Benchmark for Sn2Bi2Te5 (P-3m1)

Lattice constant a
- lab: 4.415 Å (powder X-ray diffraction)
- calculated, r2SCAN+rVV10: 4.427 Å

Lattice constant c
- lab: 17.635 Å (powder X-ray diffraction)
- calculated, r2SCAN+rVV10: 17.81 Å